First-principles data

Compound	Space group	Case	Method	Remark	Computed band gap E$_{g}$ [eV]	observed
rhombohedral ordered Sc$_{0.6}$Al$_{0.4}$N	R-3m	(0001) in-plane biaxial strain of -1.5%	PW91	-	0.37	-
monoclinic SiGeN$_{2}$O	P2$_{1}$	-	WC	-	3.90	-
galena (PbS)	Fm-3m	+2.4% uniaxial strain along [001]	GW (G0W0 from PBEsol)	-	0.80	unstrained PbS (Fm-3m): band gap = 0.41 eV (powder, diffuse reflectance)
VFeBr$_{6}$	-	free-standing 2D crystal	DFT (r2SCAN)	-	0.00	-
cubic V$_{2}$MoRu	Fm-3m	external pressure of 3 GPa	SCAN	-	0.00	-
La4InSnGe4	P4/m	-	DFT (r2SCAN)	-	0.00	-
trigonal WReS$_{2}$Se$_{2}$	P3m1	-	LDA+SOC	-	0.00	-
wurtzite ZnSe	P63mc	-	HSE06@PBE	-	2.17	band gap = 2.8 eV (wurtzite, 300 K, direct)
trigonal WNbS$_{2}$Te$_{2}$	P3m1	under uniaxial strain of -1% in the [11-20] direction	rev-vdW-DF2	-	0.00	-
InAlPAs	R3m	-	PBE0@PBE	-	2.15	-
PrN	Fm-3m	+1% biaxial strain in the (001) plane	DFT (PBEsol)	-	0.00	unstrained PrN (Fm-3m): smallest direct gap = 1.03 eV (optical absorption edge)
monoclinic MgSnO$_{2}$	Pm	-	optB88-vdW	-	1.43	-
Sn4S2TeSe	Pm	at 6 GPa	DFT (PBEsol)	doubtful: the gap is so narrow that the bands may be crossed or inverted	0.05	-
CoFePt3Ni3	P-4m2	-	RPBE	-	0.00	-
orthorhombic ordered Ta$_{0.5}$Nb$_{0.5}$Mo	Pmmm	under +1.5% shear between [010] and [001]	LAK	-	0.00	-
rhombohedral ordered AlP$_{0.5}$As$_{0.5}$	R3m	(0001) in-plane biaxial strain of -1.5%	HSE06@PBE	-	1.91	-
K3Li3PAs	R3m	+0.8% biaxial strain in the (0001) plane	HSE06@PBE	-	1.74	-
MoSe$_{2}$ (molybdenum diselenide)	-	free-standing 2D crystal	GFN1-xTB (tight binding)	-	1.30	-
CoNi3Si8	Pmmm	+2% biaxial strain in the (001) plane	vdW-DF2	-	0.00	-
tetragonal Sc$_{2}$S$_{2}$Se	I-4m2	external pressure of 6 GPa	DFT-LDA	doubtful: the gap is so narrow that the bands may be crossed or inverted	0.13	-
trigonal ReVAsP	P3m1	external pressure of 1.5 GPa	DFT (PBEsol)	-	0.00	-
NaSn2As2	R-3m	+2.4% uniaxial strain along [1-100], other dimensions held	DFT (r2SCAN)	-	0.00	unstrained NaSn2As2 (R-3m): band gap = 0 eV (metallic, no gap)
NaKGeF6	F-43m	-	HSE06@PBE	-	8.36	-
Pb3ZrSn2O9	P-3m1	-	PBEsol0	-	4.56	-
rhombohedral CuInS$_{2}$ (copper indium sulfide)	R3m	-	DFT (PBEsol)	-	0.00	CuInS2 (I-42d): band gap = 1.53 eV (bulk)
monoclinic Fe$_{3}$Pt$_{2}$Pd$_{3}$Ag$_{4}$	P2/m	-	PW91	not the ground state	0.00	-
rhombohedral ordered In$_{1.5}$Ga$_{0.5}$O$_{3}$	R3	(0001) in-plane biaxial strain of -1%	DFT (PBE)	-	1.44	-
cubic Li$_{3}$Sb (lithium antimonide)	Fm-3m	(111) in-plane biaxial strain of -1.2%	GLLB-SC	-	1.62	unstrained Li3Sb (β, Fm-3m): band gap = 1.25 eV
P2Se5	Fdd2	-2.4% biaxial strain in the (100) plane	DFT (r2SCAN)	-	0.70	-
antifluorite magnesium stannide	-	external pressure of 4 GPa	r²SCAN0	-	1.20	Mg2Sn (Fm-3m) at ambient pressure: band gap = 0.36 eV
tetragonal ordered CuIn$_{0.5}$Ga$_{0.5}$S$_{2}$	I-4	under biaxial strain of -1.5% in the (001) plane, other dimensions fixed	DFT (PBE)	-	0.45	-
AgAl5S8	F-43m	-	hybrid DFT (HSE06)	-	2.27	-